Formula	Symmetry	System	Method	Remark	Result	measured
B2NSb	P-6m2	-	rev-vdW-DF2	-	density 4.158 g/cm³; mean distance to the nearest neighbour 1.944 Å; lattice constant a 3.367 Å; lattice constant c 6.400 Å; mean distance from the Sb site to its 3 nearest neighbours 1.944 Å	-
ordered Sn0.5Ge0.5	I-4m2	-	PET-OMAD-S (machine-learned potential)	-	formation energy 0.1 eV per atom	-
HfO5W	Pmn2_1	uniaxially strained by -1% along [100]	PBEsol	-	mean electron effective mass 0.67 electron masses	-
ordered In0.5Ga0.25Al0.25N	P3m1	-	PBE0@PBE	-	calculated smallest direct gap 2.100 eV	-
Zn4S3Te	Cm	-	LDA	-	formation energy -0.6 eV per atom	-
CGe	P3m1	-	r²SCAN	-	static dielectric constant 11	-
HfO4V	Pc	-	PBEsol	-	formation energy -3.0 eV per atom	-
MoB2	P63/mmc	-	PET-OMAD-S (machine-learned potential)	-	formation energy -0.4 eV per atom	MoB2 (phase not stated): formation enthalpy = -23 kcal/mol (298 K)
Sc3InAl2N6	P4mm	-	PET-MAD-S 1.6 (machine-learned potential)	-	lowest optical phonon at the zone centre (negative if imaginary) -120.7 cm⁻¹	-
GeO8Ti3	P2	at the lattice parameters of Sn3GeO8	LAK	-	mean electron effective mass 1.44 electron masses	-
Cu2AlGaO4	Imm2	+1% biaxial strain in the (001) plane	r²SCAN	-	volume 11 Å³ per atom	-
GaAlN2	Pmc21	-3% uniaxial strain along [010]	CHGNet 0.3.0 (machine-learned potential)	-	volume 11 Å³ per atom	-
Au2BiO4Sc	P-3m1	(0001) biaxial strain, ε = -0.75%	r²SCAN	doubtful	lattice constant c 12.53 Å	-
Ge5Sn	I-4m2	-	PW91	-	density of states within about 0.2 eV of the Fermi level 0.064 states/eV per atom	-
AlO3Sc	P6_3/mmc	-	LDA	without LO-TO splitting	highest zone-center phonon frequency 802 cm⁻¹	-
chalcopyrite AlCuTe2	-	-	HSE06	-	calculated smallest direct gap 2.123 eV	band gap = 2.06 eV